Calculated properties

Crystal; Symmetry; System; Theory; Remark; Result; experiment
HfSiC2; P63mc, hexagonal; -; MACE-MPA-0 (machine-learned potential); doubtful: it relaxed to a cell whose proportions differ from the given one's by over 8%; C44 45.48 GPa; -
HfNbO4; P-4m2, tetragonal; +2% (001) biaxial strain, out-of-plane dimension fixed; PET-MAD-S 1.6 (machine-learned potential); -; "strain energy 16.30 meV atom⁻¹; half-trace of the in-plane stress tensor (compression negative) 11.77 GPa"; -
SnMgGe2N4; Cm, monoclinic; biaxially strained by -2.4% in the (001) plane; DFT (PBEsol); -; calculated bandgap energy 0.57 eV; -
rutile germanium dioxide; P42/mnm, tetragonal; -1.5% strain applied along the [001] axis; DFT (PBE); -; "strain energy 2.793 meV atom⁻¹; tension-positive uniaxial stress -6.218 GPa"; -
AuHO2; -; sheet, +0.75% uniaxial strain along a shortest lattice vector; PBE0@PBE; -; calculated bandgap energy 3.71 eV; -
ordered InP0.5As0.5; P3m1, trigonal; -; DFT (r2SCAN); -; "Voigt–Reuss–Hill shear modulus 31.40 GPa; VRH-averaged elastic modulus E 80.88 GPa; C11 109.0 GPa; C12 46.20 GPa; C13 33.61 GPa"; -
Cu2CdSnO4; C2/m; +2% biaxial strain in the (001) plane, other dimensions held; DFT (PBEsol); -; ⟨d_NN⟩ 1.949 Å; -
Li2BaGa2; I4/mmm; -; RPBE; -; density of electronic states g(E) within roughly 0.2 eV on either side of the Fermi level 0.395 states/eV per atom; -
willemite-II silicon nitride; -; +2.4% strain along the [001] axis, no transverse cell relaxation; DFT (PBE); -; tension-positive uniaxial stress 8.713 GPa; -
matlockite-type CaFBr; -; -; hybrid DFT (HSE06); -; calculated E_g (direct) 6.637 eV; -
LuCr2Co2B; Cmm2, orthorhombic; -; DFT (PBE); -; atomic volume 12.4 Å³/atom; -
ordered Hf0.5Zr0.5SiO4; I-4m2, tetragonal; -; PET-OMat-S (machine-learned potential); -; atomic volume 11.1 Å³/atom; -
ordered Cd0.5Zn0.5Te; R3m, rhombohedral; -; MACE-MPA-0 (machine-learned potential); -; atomic volume 33.2 Å³/atom; -
B1 zinc oxide; -; biaxially strained by +0.5% in the (001) plane; PET-MAD-S 1.6+D3(BJ) (machine-learned potential); -; "strain energy 0.359 meV atom⁻¹; half-trace of the in-plane stress tensor (compression negative) 1.192 GPa"; -
rutile titanium dioxide; -; +1% (001) biaxial strain, out-of-plane dimension fixed; DFT-LDA; -; "strain energy 3.194 meV atom⁻¹; half-trace of the in-plane stress tensor (compression negative) 4.842 GPa"; -
mercuric chloride; Pnma, orthorhombic; in the PbCl2 lattice; DFT (PBEsol); -; "⟨d_NN⟩ 2.563 Å; ⟨d_NN⟩ (Hg site, 7-fold coordination) 2.868 Å"; -
CdCl2-type NiCl2; R-3m; -4.5% biaxial strain in the (0001) plane, other dimensions held; MACE-MPA-0+D3(BJ) (machine-learned potential); without LO-TO splitting; highest optical phonon frequency at Γ 264 cm-1; -
YNi2B2C; I4/mmm; -; DFT (PBEsol); -; "unit cell dimension a 3.506 Å; lattice constant c 10.31 Å; density ρ 6.290 g/cm^3; ⟨d_NN⟩ 1.847 Å; shortest Ni–X distance (X in the first shell) 2.061 Å; maximum distance from Ni to its first-shell neighbors 2.061 Å"; a = 3.53, c = 10.57 Å (body-centered tetragonal, single crystal, x-ray diffraction)
ordered In0.5Ga0.5Se; P4/mmm, tetragonal; biaxially strained by +3% in the (001) plane; DFT (PBE); -; density of electronic states g(E) within roughly 0.2 eV on either side of the Fermi level 0.400 states/eV per atom; -
BiMn2VO7; Cm, monoclinic; biaxially strained by -1% in the (001) plane; DFT (PBE); -; atomic volume 12.4 Å³/atom; -
KAlZr2O6; Amm2, orthorhombic; -; DFT (PBEsol); -; formation energy from the elements -2.84 eV/atom; -
NiAlF5; C2/m, monoclinic; -; hybrid DFT (HSE06); -; largest atomic spin magnetic moment 1.822 μB; -
ordered Mg0.5Zn0.5GeO3; R3, rhombohedral; biaxially strained by +1.5% in the (0001) plane; DFT (PBEsol); -; "unit cell dimension a 5.044 Å; lattice constant c 13.70 Å; density ρ 5.463 g/cm^3; ⟨d_NN⟩ 1.918 Å; shortest Zn–X distance (X in the first shell) 2.002 Å; maximum distance from Zn to its first-shell neighbors 2.002 Å"; -
Ga3Se2S; -; freestanding sheet, in-plane strain: +1.5%, biaxial; DFT (PBE); -; calculated E_g (direct) 1.756 eV; -
PtMo2ReS8; P3m1, trigonal; -; PBE+D3(BJ); -; atomic volume 17.3 Å³/atom; -
Cu2Co3; P-3m1, trigonal; -; DFT (PBE); -; "⟨ρλ⟩ (orientational average) 9.567 10⁻¹⁶ Ω m²; ρ_0λ within the basal plane 9.556 10⁻¹⁶ Ω m²; product of resistivity and electron mean free path along the c direction 9.590 10⁻¹⁶ Ω m²"; -
WTiSi2; Pmc21, orthorhombic; -; DFT (PBEsol); -; formation energy from the elements -0.45 eV/atom; -
Nb4FeC3; P63/mmc, hexagonal; -; DFT (PBE); -; "unit cell dimension a 3.151 Å; lattice constant c 23.51 Å"; -
rutile-type vanadium(II) fluoride; -; -; DFT-LDA; -; atomic volume 11.6 Å³/atom; volume = 12.44 Å³/atom (diffraction)
TaGe; F-43m, cubic; -; DFT (PBEsol); -; "density of electronic states g(E) within roughly 0.2 eV on either side of the Fermi level 0.818 states/eV per atom; average band velocity magnitude at E_F 3.876 10⁵ m/s; C11 103.5 GPa; C12 93.43 GPa; C44 -15.99 GPa"; -
SnWO5; Pmc21, orthorhombic; +1.6% (100) biaxial strain, out-of-plane dimension fixed; MACE-MPA-0 (machine-learned potential); doubtful: it relaxed to a cell whose proportions differ from the given one's by over 8%; half-trace of the in-plane stress tensor (compression negative) 1.183 GPa; -
HfNb5N6; C2/m, monoclinic; -0.75% strain applied along the [100] axis; DFT (PBE); -; "unit cell dimension a 16.11 Å; unit cell dimension b 3.123 Å; lattice constant c 5.526 Å; density ρ 9.165 g/cm^3; ⟨d_NN⟩ 2.194 Å; shortest Hf–X distance (X in the first shell) 2.168 Å"; -